tetragonal PbTiO3 in P4mm by GW (G₀W₀@PBE) → calculated lowest direct bandgap 3.998 eV
rhombohedral Bi₄Te₂Se in R-3m, rhombohedral by WC → calculated band gap 0.00 eV
monoclinic WMoTe₄ in Cm, monoclinic by r2SCAN (remark: doubtful: it includes the strain energy of another functional's geometry) → formation energy per atom -0.18 eV atom⁻¹
orthorhombic NbTa in Cmmm, orthorhombic by MACE-MPA-0 (machine-learned potential) → volume 18.3 Å3/atom
triclinic Mg₂Zn₂S₃Se in P1, triclinic, 50% unlike-species pairs, P1 ordering by PBEsol → ΔE relative to the Cm ordered structure (58% unlike pairs) 11.48 meV atom⁻¹
CoZnSi2As2 in R3m by PBEsol → DOS near E_F (about ±0.2 eV) 0.465 states/eV per atom
CuAu-type CuInSe₂, ε_biax = +2% in the (001) plane by PET-OMat-S (machine-learned potential) → strain energy 3.667 meV atom⁻¹, average in-plane stress (σ_xx + σ_yy)/2 (tensile > 0) 1.132 GPa
La3Si2N3O4 in Immm by revTPSS → calculated band gap 0.92 eV
monoclinic Ga₃AlO₆ in Cm, monoclinic, [010] axis strained by -3.6%, remaining dimensions unchanged by PBE → strain energy 15.77 meV atom⁻¹, uniaxial normal stress (compression negative) -13.20 GPa
hexagonal Ni₃CuSn₂ in P-6m2, hexagonal by MACE-MPA-0 (machine-learned potential) → Hill shear modulus 25.90 GPa, Young's modulus (Voigt–Reuss–Hill average) 72.87 GPa, single-crystal elastic constant C11 192.7 GPa, single-crystal elastic constant C12 160.2 GPa, single-crystal elastic constant C13 57.47 GPa, single-crystal elastic constant C33 242.5 GPa
GeS in R3m, -1.5% biaxial strain in the (0001) plane by PET-OMat-S (machine-learned potential) (remark: doubtful: it relaxed to a cell whose proportions differ from the given one's by over 8%) → strain energy 1.402 meV atom⁻¹, average in-plane stress (σ_xx + σ_yy)/2 (tensile > 0) -0.719 GPa
Bi2O2Se in I4/mmm by PET-MAD-S 1.6 (machine-learned potential) → B_0 82 GPa
Bi2RuAlO6 in P4/mmm by MACE-MPA-0 (machine-learned potential) → volume 11.8 Å3/atom
3R-AgNiO2 in R-3m, -2.4% uniaxial strain along [11-20] by PET-OMat-S (machine-learned potential) → volume 11.9 Å3/atom; vs lab value: unstrained AgNiO2 (R-3m): volume = 11.45 Å³/atom (diffraction)
CaF2-type CoSi₂, ε_biax = -0.8% in the (001) plane by GFN1-xTB (tight binding) → volume 13.6 Å3/atom; vs lab value: unstrained CoSi2 (Fm-3m): volume = 12.87 Å³/atom (diffraction)
orthorhombic La₃Sc in Imm2, orthorhombic, ε_[010] = -1.2%, uniaxial by r2SCAN → lattice parameter along the a axis 3.733 Å, unit cell dimension b 11.62 Å, cell parameter along the c axis 6.308 Å, density 5.604 g/cm3, average nearest-neighbor distance 3.476 Å, min. Sc–1NN distance 3.456 Å
Ba2MnSnO6 in P-3m1, +0.5% uniaxial strain along [0001] by MACE-MPA-0 (machine-learned potential) → strain energy 0.234 meV atom⁻¹, uniaxial normal stress (compression negative) 0.943 GPa
Mo₃Se₅S, 2D sheet, biaxial in-plane strain ε = +1.5% by r2SCAN+rVV10 (remark: doubtful) → ionization potential (IP) 5.83 eV
tetragonal Sr₂ZrSnO₆ in P4/mcc, tetragonal by rigid-ion Morse (force field) → volume 13.8 Å3/atom
orthorhombic Ge₅C₃ in Pmm2, orthorhombic by PBE → DOS near E_F (about ±0.2 eV) 0.113 states/eV per atom
Mg2ZnO3 in P-3m1, -3% uniaxial strain along [0001] by SevenNet-0 (machine-learned potential) → lowest ω_opt(Γ) (< 0 if imaginary) 147.1 cm-1
LiAu6Cd in P4/mmm by LAK → DOS near E_F (about ±0.2 eV) 0.280 states/eV per atom
wurtzite SiGe in P6₃mc, hexagonal by PBEsol → Hill shear modulus 55.95 GPa, Young's modulus (Voigt–Reuss–Hill average) 136.7 GPa, energy per atom referenced to the P3m1 structure 6.15 meV atom⁻¹
tetragonal IrPd₂NiGe₂ in P-4m2, tetragonal, [100] axis strained by +2.4%, remaining dimensions unchanged by PBE → calculated band gap 0.00 eV